Calculated properties

compound  symmetry  system  measured  method  remark  result
InGaAlBSb4  I-4  -  -  HSE  -  calculated Eg^dir 1.019 eV
Zn2Cd4SeTe5  P3m1  +3% biaxial strain in the (0001) plane  -  GGA-PBEsol  -  average volume per atom 32 Å³ per atom
A15 Mo3Ir  -  +2% uniaxial strain along [111]  -  HSE12  -  lowest zone-center optical phonon frequency (negative if imaginary) 58.28 cm^-1
D03 Fe3Ge  -  +3% biaxial strain in the (110) plane, other dimensions held  unstrained Fe3Ge (Pm-3m): ordered moment 2.2 μB (for Fe, magnetization and Mossbauer spectroscopy)  r²SCAN  -  DOS near EF (about ±0.2 eV) 0.784 states/eV per atom; average band velocity magnitude at EF 3.375 10⁵ m/s; spin polarization P close to the Fermi level -54.11 %; largest on-site spin moment 2.783 μ_B; elastic strain energy 19.44 meV per atom; half-trace of the in-plane stress tensor (compression negative) 6.916 GPa
MgCd4Hg3Te8  P3m1  -  -  HISS  -  calculated Eg^dir 1.056 eV
Pb3SnTe4  C2/m  -  -  r²SCAN  -  orientation-averaged phonon thermal conductivity at 300 K 0.748 W/mK; isotropic average of the lattice thermal conductivity tensor at 300 K in the absence of isotopic disorder 0.749 W/mK
Cu3BiSe4  P-43m  -  -  DFT-LDA  -  average volume per atom 22 Å³ per atom
iron palladium (FePd)  I41/amd  -  -  PET-OMat-S (machine-learned potential)  without LO-TO splitting  maximum zone-center phonon frequency (no LO-TO splitting) 218 cm^-1